First-principles data

1. 1T-HfSe2: PBE+D3(BJ) V/N 24.3 Å³/atom
2. orthorhombic Mo2C: DFT (LDA) V/N 12.0 Å³/atom
3. skippenite (Bi2Se2Te): PBE+D3(BJ) V/N 29.8 Å³/atom; vs expt.: volume = 29.43 Å³/atom (diffraction)
4. glaserite-type K3NaSe2O8: MACE-MPA-0 (machine-learned potential) V/N 16.9 Å³/atom; vs expt.: volume = 16.29 Å³/atom (diffraction)
5. TiCo6Si2Ge4 in P-6m2: PET-OMat-S (machine-learned potential) V/N 12.6 Å³/atom
6. Pd5Cu2 in C2/m: DFT (PBE) V/N 14.5 Å³/atom
7. ordered Na0.75Li0.25F in Pm-3m: DFT (r2SCAN) V/N 11.3 Å³/atom
8. brucite H2MgO2 in P-3m1: PBE+D3(BJ) V/N 8.0 Å³/atom; vs expt.: volume = 8.15 Å³/atom (diffraction)
9. CdZn3S3Se in Cm: BLYP+D3 V/N 22.3 Å³/atom
10. akimotoite (MgSiO3) in R-3: DFT (PBE) V/N 9.0 Å³/atom; vs expt.: volume = 8.75 Å³/atom (diffraction)
11. Y7InO12 in Pm: DFT (r2SCAN) V/N 13.6 Å³/atom
12. Hf3ZrO8 in I-42m: DFT (PBE) V/N 11.3 Å³/atom